First-principles data

Q: What does HISS give for Pd2BiTe (space group P-6m2, #187)?
A: The mean atomic volume is 22 Å^3/atom.

Task: estimate the PBEsol result for RhCo3Al4 (space group P4/mmm, #123) ([001] axis strained uniaxially by +1.5%).
Answer: mean atomic volume 12 Å^3/atom

Q: What does r2SCAN give for In2ZnSiO4 (space group C2/m, #12) (biaxial ε∥ = +1.5%, (001) plane)?
A: The distance from indium to the furthest atom in its first coordination sphere is 2.350 angstrom and the strain perpendicular to the (001) plane is -0.898 %.

Q: What does PET-OMat-S (machine-learned potential) give for Hf5MoC4N2 (space group C2/m)?
A: The ΔHf is -1.2 eV per atom.

Q: What does PBEsol give for SrCrMoO6 (space group Cm, #8)?
A: The ΔHf is -2.2 eV per atom.

Task: estimate the r2SCAN result for Ti6TeS (space group Amm2, #38) (ordered Amm2 structure with 67% unlike-atom pairs).
Answer: mean atomic volume 17 Å^3/atom

Q: What does r2SCAN give for moganite (silica) (biaxial ε∥ = -1.6%, (010) plane) (remark: doubtful)?
A: The harmonic mean of the directional hole effective masses is 3.235 mₑ.

Q: What does r2SCAN give for MnCu4ZnGaSn (space group P4/mmm, #123)?
A: The density of states N(E) averaged over approximately EF ± 0.2 eV is 0.283 states/eV per atom, the spin polarisation in the vicinity of the Fermi level is -23.42 % and the maximum site-projected spin moment is 3.795 Bohr magnetons.

Task: estimate the BEEF-vdW result for BaMgIn3 (space group I-4m2, #119) ([100] axis strained uniaxially by -0.75%).
Answer: density of states N(E) averaged over approximately EF ± 0.2 eV 0.334 states/eV per atom, ΔE vs. the undeformed cell 0.287 meV atom⁻¹ and uniaxial stress σ (positive in tension) -0.356 GPa

Q: What does LAK give for hafnium titanate (HfTiO4) (space group Pmmn, #59) (remark: doubtful: it includes the strain energy of another functional's geometry)?
A: The ΔHf is -3.5 eV per atom.
In the lab, HfTiO4 (orthorhombic alpha-PbO2 type, disordered, Pbcn) shows a formation enthalpy of -2034 kJ/mol, or -3.513 eV/atom (powder, 298 K, oxide-melt solution calorimetry with tabulated oxide enthalpies).

Q: What does mBEEF give for Al6Te2S (space group C2/m, #12) (remark: doubtful: it includes the strain energy of another functional's geometry)?
A: The ΔHf is 0.0 eV per atom.

Task: estimate the r2SCAN result for NaAuS (space group P6_3/mmc, #194).
Answer: mean atomic volume 21 Å^3/atom